Benchmark for Ba5Ta4O15 (P-3m1)

Lattice constant a: calculated: r2SCAN+rVV10 5.78 Å; r²SCAN 5.8 Å; SCAN 5.787 Å; vdW-DF-cx 5.775 Å; vdW-DF3-opt2 5.792 Å; GGA-PBEsol 5.763 Å; HSE06+D3 5.74 Å; r2SCAN+D3 5.783 Å; AM05 5.775 Å; GGA-PBE 5.839 Å; revTPSS 5.797 Å; HSE 5.789 Å; DFT-LDA 5.712 Å; PBE0 5.791 Å | measured: 5.79 Å (Ba5Ta4O15 type); 5.776 Å (5H); 5.789 Å (298 K, powder X-ray diffraction)
Static dielectric constant: calculated: r2SCAN0 34.9; DFT-LDA 34.7; r2SCAN+D3 35.5; HSEsol 35.2; B3LYP 57.6; GGA-PBE 54.2; HSE 43; r2SCAN+rVV10 34; PBE0 42.1; r2SCANh 37.4; GGA-PBEsol 39.91; RPBE 96.9; r²SCAN 38.77; revPBE 78.7 | measured: 28 (ceramic, at 5.55 GHz); 30 (ceramic, microwave frequency); 30.2 (powder, microwave dielectric resonator)
Band gap: calculated: GW (G0W0 from r2SCAN) 5.09 eV; GGA-PBEsol 3.07 eV; PBE0, on the r2SCAN structure 5.30 eV; DFT-LDA 3.05 eV; HSE 4.55 eV; PBE0 5.39 eV; mTASK, on the r2SCAN structure 4.43 eV; DD-PBE0 4.83 eV; RPBE 3.23 eV; MS2 3.35 eV; vdW-DF-cx 3.06 eV; AM05 3.12 eV; r²SCAN 3.62 eV; mBJ, on the r2SCAN structure 4.23 eV | measured: 4.06 eV (undoped); 3.98 eV (powder, UV-vis diffuse reflectance); 4.5 eV (powder, diffuse reflectance); 3.97 eV (optical gap, hexagonal layered perovskite, powder, 298 K, UV-vis diffuse reflectance)